| Compound | Space group | Method | Remark | Result | expt. |
|---|---|---|---|---|---|
| ordered Cd$_3$P$_{1.5}$As$_{0.5}$ | R$\bar{3}$m | PBE+D3(BJ) | doubtful: it includes the strain energy of another functional's geometry | formation enthalpy 0.16 eV/atom | - |
| ordered PbS$_{0.5}$Se$_{0.5}$ | P3m1 | hybrid DFT (HSE06) | - | calculated band gap E$_g$ 1.85 eV | PbS0.5Se0.5 (alloy, Fm-3m): band gap 0.33 eV (300 K) |